First-principles data

At the DFT-r2SCAN level, Sn_Ge in Y5Ge3C (P6_3/mcm) (dopant: Sn, 8.33%) shows a lattice parameter a of 8.510 Å, a unit-cell edge length c of 6.523 Å, a mean distance between the dopant and its 7 nearest neighbours of 3.157 Å and a volume change per atom of 1.061 %.
At the DFT-PBEsol level, Hf5Ru6Sn (Immm) shows a density of electronic states g(E) within roughly 0.4 eV on either side of the Fermi level of 0.220 states/eV per atom, a G_VRH of 107.3 GPa, an isotropic Young's modulus in the Voigt–Reuss–Hill (VRH) scheme of 275.6 GPa and a ν_H of 0.285.
At the DFT-HSE06 level, Hf2ZrTaSi2(110) (Fmm2) (4.5-Å-thick slab) shows a density of electronic states g(E) within roughly 0.2 eV on either side of the Fermi level of 0.747 states/eV per atom.
According to DFT-HSE06, KScSe2 (P-3m1) has a calculated E_gap of 2.38 eV.
At the rVV10 level, ordered TiS0.5Te1.5 (Pm) (remark: without LO-TO splitting) shows a highest-frequency Γ mode without LO–TO splitting of 310 1/cm.
According to AM05, As_S in ordered Mg0.5Hg0.5S (I-42d) (1 out of 16) has a calculated HOMO-LUMO energy gap ΔE_HL of 0.000 eV.
At the DFT-PBEsol level, the (10-10) surface of Ti3ZnN (P63/mmc) (14.7 Å film) shows a work function φ of 4.34 eV.
At the DFT-PBEsol level, Nb substituting for Al in Ca4Al6O13 (I-43m) (1 in 12) shows a lattice parameter a of 8.789 Å, a mean distance between the dopant and its 4 nearest neighbours of 1.929 Å and a volume change per atom of 0.138 %.
According to DFT-PBEsol, neutral Mn_Cl in MnN4H8Cl2 (C2/m) (30 atoms/cell) has a total spin moment m_s of the cell of 14 Bohr magnetons and a largest local spin magnetic moment μ_spin of 4.279 Bohr magnetons.
According to DFT-HSE06, F_O in SrRuTeO6 (P312) (1 out of 18) has a calculated largest energy gap near the Fermi level of 1.414 eV, a calculated HOMO-LUMO energy gap ΔE_HL of 1.414 eV, a total spin moment m_s of the cell of 5 Bohr magnetons and a largest local spin magnetic moment μ_spin of 1.228 Bohr magnetons.
At the DFT-HSE06 level, Ga_Zn (next to 4 Se) in ordered Hg0.5Zn0.5Se0.5Te0.5 (P-4m2) (1 out of 8) (remark: doubtful: it includes the strain energy of another functional's geometry) shows a substitutional energy of 1.19 eV.
According to HISS, Y4Ag2ZnAl(10-10) (R-3m) (5.8-Å-thick slab) (remark: doubtful: it includes the strain energy of another functional's geometry) has a surface energy of 1.26 J m-2.
According to DFT-HSE06, the (001) surface of Pt4Cu5Al (P-1) (11.5 Å film) has a density of electronic states g(E) within roughly 0.2 eV on either side of the Fermi level of 0.251 states/eV per atom.
According to DFT-r2SCAN, ScAuAg(110) (I4mm) (5.0-Å-thick slab) has a surface energy of 1.17 J m-2.
According to HSEsol+SOC, HfZrBi(110) (I4mm) (10.6-Å-thick slab) (remark: doubtful: it includes the strain energy of another functional's geometry) has a surface energy of 1.46 J m-2.
According to r²SCAN+D3(BJ), neutral V_S (site 2 of 2) in In5GaSe4S2 (P3m1) (36 atoms/cell) has an average outward relaxation of the first-neighbor shell around the defect of -0.324 Å and a maximum host-atom displacement of 0.324 Å.
According to MACE-MPA-0 (machine-learned potential), BaPdGeSi2(100) (I4mm) (4.4-Å-thick slab) has a surface energy of 0.67 J m-2.
According to DFT-r2SCAN, Ba2SrTiAl2O9 (P-3m1) has a crystal density of 5.638 g/cm3, an avg. NN distance r_NN of 2.104 Å, a lattice parameter a of 5.531 Å, a unit-cell edge length c of 6.761 Å, an average distance between Sr and its 12 nearest neighbours of 2.747 Å and an average distance between Ba and its 12 nearest neighbours of 2.772 Å.
At the rMS-RPBEl level, FeAl (Pm-3m) shows a density of electronic states g(E) within roughly 0.4 eV on either side of the Fermi level of 1.077 states/eV per atom, a spin polarization ratio near the Fermi energy of -68.65 % and a largest local spin magnetic moment μ_spin of 0.659 Bohr magnetons. Measurements on FeAl (Pm-3m) find an ordered moment of 0 μB (for Fe).
At the DFT-HSE06 level, Ag2GaBO4(100) (I-4) (9.7-Å-thick slab) shows a calculated E_gap of 2.24 eV.
At the DFT-r2SCAN level, neutral V_As in SrRu2GeAs (I4mm) (pure-element reservoirs, 25-atom supercell) shows an E_f of 4.73 eV.
According to HISS, KAsF6(11-20) (R-3m) (15.0-Å-thick slab) has a calculated minimum direct band gap of 9.406 eV.
According to HLE17, Bi_Zn in ZnO (1 out of 24) has a calculated largest energy gap near the Fermi level of 2.318 eV and a calculated HOMO-LUMO energy gap ΔE_HL of 0.000 eV. In experiments on undoped ZnO (P63mc), the band gap is 3.37 eV (300 K).
At the MACE-MPA-0 (machine-learned potential) level, Pt3Te8 (R-3) shows a softest optical mode frequency at q = 0 (negative if unstable) of 46.75 1/cm.